Rb2MgMnF6 (space group P4/mmm), +1.5% biaxial strain in the (001) plane, other dimensions held by DFT (PBEsol) (remark: not the ground state) → net magnetic moment μ 0.50 μB per atom
cubic CoRuZrGe (space group F-43m, No. 216) by HSE06 hybrid DFT → net magnetic moment μ 0.25 μB per atom
tetragonal AgCo2 (space group I4/mcm, No. 140), on the lattice of Co2Cu by DFT (PBEsol) → net magnetic moment μ 1.05 μB per atom
Co4PdCu (space group P-6) by HSE06 hybrid DFT (remark: doubtful: the cells may be in different spin or electronic states, so their differences needn't come from the stated change) → net magnetic moment μ 1.40 μB per atom
Mn2Ni3 (space group R-3m), -1.2% biaxial strain in the (10-10) plane by DFT (PBEsol) (remark: doubtful) → net magnetic moment μ 0.25 μB per atom
tetragonal Ni2PdCo3Fe6 (space group P4/mmm, No. 123) by HSE06 hybrid DFT → net magnetic moment μ 2.17 μB per atom
rhombohedral FeGa2BiO6 (space group R3, No. 146) by PBEsol+SOC (remark: not the ground state) → net magnetic moment μ 0.50 μB per atom
cubic Cr5Ti3 (space group Im-3m, No. 229) by r2SCAN meta-GGA (remark: doubtful) → net magnetic moment μ 0.69 μB per atom
L21 GaCo2V by BEEF-vdW → net magnetic moment μ 0.50 μB per atom [experimental value: saturation moment per atom 0.48 μB]
LaY2Co4Ga2 (space group C2/m) by r2SCAN meta-GGA → net magnetic moment μ 0.57 μB per atom
tetragonal Au2USi2 (space group P4/nmm, No. 129) by HISS (remark: not the ground state) → net magnetic moment μ 0.45 μB per atom
cubic Co4N (tetracobalt nitride) (space group Pm-3m, No. 221), +2.25% biaxial strain in the (001) plane by PBEsol+SOC → net magnetic moment μ 1.25 μB per atom